DFT results

1. trigonal WSeTe (P3m1), -2.4% biaxial strain in the (0001) plane: rev-vdW-DF2 a-axis lattice constant 3.336 Å, c 27.69 Å, mass per unit volume 9.717 g/cc, mean nearest-neighbour distance 2.611 Å, smallest first-neighbour distance of tungsten 2.537 Å, largest W–ligand distance in the first coordination shell 2.714 Å
2. Ca3SiO (Imma): r²SCAN a-axis lattice constant 6.636 Å, lattice constant b 9.387 Å, c 6.658 Å, mass per unit volume 2.631 g/cc, mean nearest-neighbour distance 2.505 Å; vs lab value: a = 6.67, b = 9.43, c = 6.67 Å (powder X-ray diffraction, on the paper's own axes)
3. tetragonal MgSn₂O₃ (P4/nmm): rev-vdW-DF2 a-axis lattice constant 3.916 Å, c 13.79 Å, mass per unit volume 4.864 g/cc, mean nearest-neighbour distance 2.165 Å
4. Al2SiO5 (Pnnm), -2.25% biaxial strain in the (001) plane: PBE a-axis lattice constant 7.700 Å, lattice constant b 7.801 Å, c 5.691 Å, mass per unit volume 3.149 g/cc, mean nearest-neighbour distance 1.705 Å, smallest first-neighbour distance of oxygen 1.626 Å; vs lab value: Al2SiO5 (Pnnm): a = 7.799, b = 7.905, c = 5.559 Å (295 K, diffraction, on the paper's own axes); unstrained Al2SiO5 (andalusite, Pnnm): density 3.145 g/cm³ (natural chiastolite, crystal density)